DFT results

Crystal  Symmetry  Case  Theory  Average volume per atom [Å^3/atom]  expt.
tetragonal ordered Cd₀.₅Hg₀.₅Se  P4̄m2  P = 8 GPa  HSE  25.9  -
rock-salt InAs  Fm-3m  -  GGA-PBEsol  22.6  InAs (F-43m): volume 27.79 Å³/atom (diffraction)
tetragonal Zn₃Pd₂Zr  P4mm  -  PET-MAD-S 1.6 (machine-learned potential)  15.5  -
rhombohedral Ga₂IrBa  R3̄m  -  GGA-PBEsol  23.0  -
tetragonal RhMnCaP₂  I4̄m2  -1% uniaxial deformation along [100]  HSE  15.0  -
InGa4P2As3  R3m  -  GFN1-xTB (tight binding)  23.6  -
orthorhombic ZrSi₄C₂Ge₃  Imm2  -  HSE  16.9  -
orthorhombic Ga₂HgAgLa  F222  -  r²SCAN  21.7  -
tetragonal AlSb  P4₂/mnm  -  GGA-PBEsol  30.7  AlSb (F-43m): volume 28.86 Å³/atom (diffraction)
trigonal ordered Mg₀.₂₅Cd₀.₇₅S₀.₇₅Se₀.₂₅  P3m1  P = 4 GPa  GGA-PBEsol  23.6  -
trigonal InAl₂AsBi₂  P3m1  -  HSE  30.7  -
α-Ga₂O₃  R3̄c  (101̄0) in-plane biaxial strain of +1%  GGA-PBEsol  9.9  unstrained Ga2O3 (C2/m): volume 10.44 Å³/atom (273 K, diffraction)
tetragonal CuTiHf  I4mm  -  r²SCAN  16.8  -
orthorhombic ordered In₀.₅Ga₀.₅P₀.₅As₀.₅  P222₁  -  HSE  24.2  -
tetragonal AlZnBa₂  P4/mmm  -  PET-OMat-S (machine-learned potential)  35.5  -
tetragonal InRu₃V₂  P4/mmm  -  HSE  14.4  -